According to DFT (LDA), Ca<sub>3</sub>N<sub>8</sub>SrZr<sub>4</sub> (C2/m) (remark: doubtful: it includes the strain energy of another functional's geometry) has a ΔH<sub>mix</sub> relative to CaZrN<sub>2</sub> (Imma) and SrZrN<sub>2</sub> (Imma) of 30.73 meV per atom.
According to DFT-HSE06, AsInS<sub>4</sub> (I-4) has a computed widest gap in the density of states around E<sub>F</sub> of 3.079 eV and a computed occupied-unoccupied gap of 3.079 eV.
According to HISS, the (100) face of HfNbTa (I4mm) (film thickness 5.0 Å) (remark: doubtful) has a density of states N(E) averaged over approximately E<sub>F</sub> ± 0.2 eV of 0.764 states/eV per atom.
At the DFT-HSE06 level, the (110) face of Ru<sub>5</sub>ScZr<sub>4</sub> (P4/mmm) (film thickness 6.8 Å) shows a computed band gap of 0.00 eV.
At the PET-OMat-S (machine-learned potential) level, Co<sub>2</sub>CuSn<sub>2</sub> (Pmma) shows a ΔE<sub>f</sub> of -0.07 eV per atom.
At the DFT-r2SCAN level, Al<sub>2</sub>In<sub>2</sub>S<sub>3</sub>Se (Cm) (remark: doubtful: the cell and its end members may not have kept one structure) shows a ΔH<sub>mix</sub> relative to InAlS<sub>2</sub> (C2/m) and InAlSe<sub>2</sub> (C2/m) of 6.088 meV per atom.
At the DFT-PBEsol level, an arsenic substitutional on sulfur (As<sub>S</sub>) (6-fold site) in Au<sub>2</sub>KRbS<sub>2</sub> (Amm2) (1-in-8 replacement) shows a total spin magnetic moment of the cell of 1 μB and a highest spin magnetic moment among all atomic sites of 0.290 μB.
At the DFT-PBEsol level, Co substituting for Ni in B20 NiSi (P213) (1 in 16) (remark: doubtful: the average over energy may be far from the value at the Fermi level itself, and can even change the other way) shows a density of states N(E) averaged over approximately E<sub>F</sub> ± 0.4 eV of 0.349 states/eV per atom.
At the DFT-HSE06 level, a (11-20) film of YCuP (about 8 Å thick (on the ordered crystal's own axes)) shows a computed band gap of 0.00 eV.
At the optB88-vdW level, In substituting for Sn (site 1 of 3) in Sn3PtS5Te3 (Cm) (1 in 6) (remark: doubtful: it includes the strain energy of another functional's geometry) shows a substitution energy of -0.16 eV.
At the PET-OMat-S (machine-learned potential) level, AlNiTi<sub>2</sub> (I4/mmm) shows a bulk modulus K of 127 GPa.
At the DFT-HSE06 level, the (110) surface of SnGe2 (Imma) (9.9 Å film, hydrogen-capped) shows a computed lowest direct band-gap energy E<sub>dir</sub> of 1.688 eV.
According to BLYP, Hf substituting for Ba in Ruddlesden-Popper Ba2ZrO4 (I4/mmm) (1 in 10) (remark: doubtful) has a total spin magnetic moment of the cell of 0.029 μB.
At the DFT-HSE06 level, a lead substitutional on aluminum (Pb<sub>Al</sub>) in Al<sub>2</sub>BaO<sub>4</sub> (P6<sub>3</sub>22) (dopant: Pb, 25%) shows a computed widest gap in the density of states around E<sub>F</sub> of 2.183 eV, a computed occupied-unoccupied gap of 0.906 eV, a total spin magnetic moment of the cell of 1 μB and a highest spin magnetic moment among all atomic sites of 0.217 μB. When undoped Al2BaO4 (P63) is measured, the band gap is 5.8 eV (approximate).
At the SevenNet-0+D3(BJ) (machine-learned potential) level, a neutral lithium vacancy (V<sub>Li</sub>) in Br<sub>4</sub>HgLi<sub>2</sub> (P-42m) (28 atoms per supercell, pure elements as reference) shows a defect formation enthalpy ΔH<sub>f</sub> of 3.28 eV.
According to DFT-HSE06, an antimony substitutional on selenium (Sb<sub>Se</sub>) in Cd<sub>3</sub>MgS<sub>2</sub>Se<sub>2</sub> (Amm2) (1-in-8 replacement) has a computed occupied-unoccupied gap of 0.000 eV.
According to DFT-r2SCAN, a lithium substitutional on copper (Li<sub>Cu</sub>) (site 1 of 2) in BiCu<sub>2</sub>La<sub>3</sub>O<sub>8</sub> (P4mm) (1-in-4 replacement) (remark: doubtful: the average over energy may be far from the value at the Fermi level itself, and can even change the other way) has a density of states N(E) averaged over approximately E<sub>F</sub> ± 0.4 eV of 0.203 states/eV per atom.
At the HSE03 level, a neutral nitrogen interstitial (N<sub>i</sub>) in Al<sub>3</sub>Ga<sub>2</sub>N<sub>5</sub> (R3m) (40-atom supercell) shows a computed widest gap in the density of states around E<sub>F</sub> of 2.108 eV, a computed occupied-unoccupied gap of 2.108 eV, a total spin magnetic moment of the cell of 1 μB and a highest spin magnetic moment among all atomic sites of 0.413 μB. Experimentally, Al3Ga2N5 (alloy, P63mc) has a band gap of 5.0 eV (film, 10 K, band-edge photoluminescence peak).
According to optPBE-vdW, the (11-20) face of Al<sub>2</sub>GaNi<sub>4</sub>Y (R-3m) (film thickness 10.0 Å) has a vacuum work function of 4.48 eV.
According to PET-OMat-S (machine-learned potential), the (001) face of AgNi<sub>4</sub>S<sub>8</sub> (F-43m) (film thickness 9.6 Å) has a surface energy of 0.27 J/m².
According to HSEsol, the (11-20) face of CoNi<sub>3</sub>Pt (R3m) (film thickness 7.7 Å) has a density of states N(E) averaged over approximately E<sub>F</sub> ± 0.2 eV of 0.222 states/eV per atom, a DOS spin polarization near E<sub>F</sub> of -10.60 % and a highest spin magnetic moment among all atomic sites of 2.218 μB.
At the PET-OMat-S (machine-learned potential) level, Cu<sub>2</sub>Sc<sub>3</sub> (P4/mmm) shows a ΔE<sub>f</sub> of -0.20 eV per atom.
According to HISS, a freestanding sheet of S<sub>3</sub>Sb<sub>2</sub> (P2<sub>1</sub>/c) (4 monolayers) has a computed lowest direct band-gap energy E<sub>dir</sub> of 2.958 eV. Measurements on bulk S3Sb2 (Pnma) find a smallest direct gap of 1.72 eV (single crystal, direct, optical absorption).
According to BEEF-vdW, a neutral silicon vacancy (V<sub>Si</sub>) (site 5 of 5) in CSi<sub>5</sub> (Cmc2<sub>1</sub>) (60-atom supercell) has a density of states N(E) averaged over approximately E<sub>F</sub> ± 0.4 eV of 0.073 states/eV per atom.